{"compound": "InRhTe2", "space_group": "R-3m", "method": "HSE06", "calculated band gap [eV]": 0.0}
{"compound": "Cs2Rb2OIBr", "space_group": "I4mm", "method": "DSH", "calculated band gap [eV]": 4.3}
{"compound": "LiIO3", "space_group": "P63", "system": "at 10 GPa", "observed": "LiIO3 (P63) at ambient pressure: band gap = 4.43 eV (experimental indirect gap at room temperature)", "method": "HSE06", "calculated band gap [eV]": 4.5}
{"compound": "Sc4PAsBi2", "space_group": "P2/m", "system": "at p = 0.5 GPa", "method": "PBEsol", "calculated band gap [eV]": 0.0}
{"compound": "Ca-La-Au-Cu compound CaLaAuCu", "space_group": "Amm2", "system": "fixed CaLaPdCu cell", "method": "HSE12s", "calculated band gap [eV]": 0.0}
{"compound": "LaNi3Cu2", "space_group": "P6/mmm", "system": "+1.2% biaxial strain in the (0001) plane", "observed": "unstrained LaNi3Cu2 (Haucke compound, P6/mmm): band gap = 0 eV (a metal, no gap)", "method": "MS-B86bl", "calculated band gap [eV]": 0.0}
{"compound": "MnP-type PdSi", "system": "biaxial ε∥ = -1%, (001) plane", "observed": "unstrained PdSi (B31, Pnma): band gap = 0 eV (a metal, no gap)", "method": "HSE06", "calculated band gap [eV]": 0.0}
{"compound": "InAlPAs", "space_group": "P2221", "method": "LDA", "calculated band gap [eV]": 1.1}
{"compound": "AlB3SbAs3", "space_group": "Pm", "method": "N12-SX", "calculated band gap [eV]": 1.2}
{"compound": "Be4Te3S", "space_group": "Pm", "method": "rVV10", "calculated band gap [eV]": 1.5}
{"compound": "Cs2SnSe3 (cesium tin selenide)", "space_group": "Cmcm", "method": "r²SCAN", "calculated band gap [eV]": 1.0}
{"compound": "Hf3Pt2SSe9", "space_group": "P3m1", "system": "+1% uniaxial strain along [1-100]", "method": "HSE06", "calculated band gap [eV]": 0.7}
{"compound": "KTlPb2Br6 (potassium thallium lead bromide)", "space_group": "R3", "system": "fixed KTlSn2Br6 cell", "method": "HSE06", "calculated band gap [eV]": 3.3}
{"compound": "Ta-Ru-Ni-Cu compound TaRuNiCu", "space_group": "Pmmm", "method": "HISS", "calculated band gap [eV]": 0.0}
{"compound": "ZrSn3O8", "space_group": "Pmmm", "method": "r2SCAN+D3(BJ)", "calculated band gap [eV]": 2.4}
{"compound": "MoN2 (molybdenum nitride)", "space_group": "P-6m2", "system": "biaxial ε∥ = -2%, (0001) plane", "method": "B1WC", "calculated band gap [eV]": 1.8}
{"compound": "HfTi2Si6 (hafnium titanium silicide)", "space_group": "C222", "method": "r²SCAN", "calculated band gap [eV]": 0.0}
{"compound": "Ti3NbC2N2", "space_group": "P4mm", "system": "on the lattice of Ti3VC2N2", "method": "HISS", "calculated band gap [eV]": 0.0}
{"compound": "Ba3Sc2Cu2O5S2", "space_group": "I4/mmm", "system": "-0.75% uniaxial deformation along [001]", "observed": "unstrained Ba3Sc2Cu2O5S2 (I4/mmm): band gap = 3.24 eV (powder, diffuse reflectance)", "method": "PBEsol", "calculated band gap [eV]": 1.6}
{"compound": "PbGe8Si3", "space_group": "P3m1", "method": "HISS", "calculated band gap [eV]": 0.2}
{"compound": "MgCd7Te8 (magnesium cadmium telluride)", "space_group": "P3m1", "method": "r²SCAN", "calculated band gap [eV]": 1.4}
{"compound": "MnCr2Te4", "space_group": "P-1", "method": "LDA", "calculated band gap [eV]": 0.0}
{"compound": "Ti-Ag compound TiAg3", "space_group": "P63/mmc", "system": "biaxial ε∥ = -2%, (0001) plane", "method": "HSE03", "calculated band gap [eV]": 0.0}
{"compound": "Zr-Ga-Bi compound Zr2GaBi3", "space_group": "P-4m2", "method": "PBEsol", "calculated band gap [eV]": 0.0}